Simulation summary

When YScSi2O7 in C2 (+1.2% (001) biaxial strain) is calculated with DFT-r2SCAN, the volume is 12.3 Å³/atom.
When yttrium niobate in P-4m2 (4 GPa) is calculated with DFT (LDA), the theoretical smallest direct gap is 1.957 eV. In experiments on YNbO4 (monoclinic fergusonite, C2/c) at ambient pressure, the band gap is 4.56 eV (powder, 300 K, diffuse reflectance).
We ran PET-MAD-S 1.6 (machine-learned potential) on hexagonal sodium antimonide in P63/mmc and found that its volume is 29.0 Å³/atom. Measurements on Na3Sb (P63/mmc) find a volume of 29.48 Å³/atom (diffraction).
When NaLiTaNbO6 in R3 (-2.4% (0001) biaxial strain) is calculated with GLLB-SC, the theoretical band gap is 5.76 eV.